Calculated properties

Crystal & Space group & measured & Method & Remark & Magnetization M [μB/atom] \\
\hline
alpha-quartz-type gallium(III) arsenate & - & - & DFT-r2SCAN & - & 0.00 \\
CuCdAlTe$_{3}$ & Cm, monoclinic & - & DFT-r2SCAN & - & 0.00 \\
V$_{5}$Se$_{8}$ & C2/m, monoclinic & - & r2SCAN+rVV10 & - & 0.69 \\
elemental thallium (Tl) & P6$_{3}$/mmc, hexagonal & - & DFT-r2SCAN & - & 0.00 \\
SrAuIn$_{4}$ & Cmcm, orthorhombic & - & DFT-r2SCAN & - & 0.00 \\
α-rubidium azide & I4/mcm, tetragonal & - & r2SCAN+rVV10 & - & 0.00 \\
AgGaTe2 & I-42d & - & r2SCANh & - & 0.00 \\
Y$_{3}$HgTe$_{2}$ & Immm, orthorhombic & - & r2SCAN+rVV10 & - & 0.00 \\
Sc4SiTe3 & P2/c & - & r2SCAN+rVV10 & - & 0.00 \\
zirconium tin carbide MAX phase & P6$_{3}$/mmc, hexagonal & - & r2SCAN+rVV10 & - & 0.00 \\
orthorhombic dinickel silicide & - & - & DFT-r2SCAN & - & 0.00 \\
half-Heusler yttrium palladium bismuthide & - & - & DFT-r2SCAN & - & 0.00 \\
Er$_{2}$MgSi$_{2}$ & P4/mbm, tetragonal & - & DFT-r2SCAN & 4f moments left out & 0.00 \\
zinc carbodiimide (ZnCN$_{2}$) & I$\bar{4}$2d, tetragonal & - & DFT-r2SCAN & - & 0.00 \\
β-thorium disilicide & - & - & DFT-r2SCAN & - & 0.00 \\
ilmenite-type CuVO3 & R-3 & - & DFT-r2SCAN & - & 0.00 \\
FeCo$_{2}$Sn$_{3}$ & Pmma, orthorhombic & - & DFT-r2SCAN & - & 0.00 \\
Hf$_{3}$Pd$_{2}$In$_{3}$ & P$\bar{6}$2m, hexagonal & - & DFT-r2SCAN & - & 0.00 \\
Ni$_{2}$ZrGe & P6$_{3}$/mmc, hexagonal & - & DFT-r2SCAN & the magnetic order is undecided & 0.07 \\
Ti$_{2}$GaGe$_{3}$ & Amm2, orthorhombic & - & DFT-r2SCAN & - & 0.00 \\
HfSi$_{2}$O$_{6}$ & C2/c, monoclinic & - & DFT-r2SCAN & - & 0.00 \\
Mn$_{5}$Ge$_{3}$ & P6$_{3}$/mcm, hexagonal & net moment 1.62 μB/atom (on a bulk sample) & DFT-r2SCAN & - & 1.92 \\
CdBe$_{2}$Te$_{3}$ & Cc, monoclinic & - & DFT-r2SCAN & - & 0.00 \\
MnNi$_{12}$Sb$_{3}$ & P4/mmm, tetragonal & - & DFT-r2SCAN & the magnetic order is undecided & 0.41 \\